Computed values

[HSE06 hybrid DFT] heterogenite-3R (cobalt(III) oxyhydroxide): mean atomic volume = 7.5 Å^3/atom; vs expt.: CoO2H (P63/mmc): volume 7.77 Å³/atom (diffraction)